Computed values

Formula	Symmetry	Functional	Average volume per atom [Å³ per atom]	measured
InGaO$_3$	P6$_3$/mmc	PBE	12.0	volume 11.42 Å³/atom (diffraction)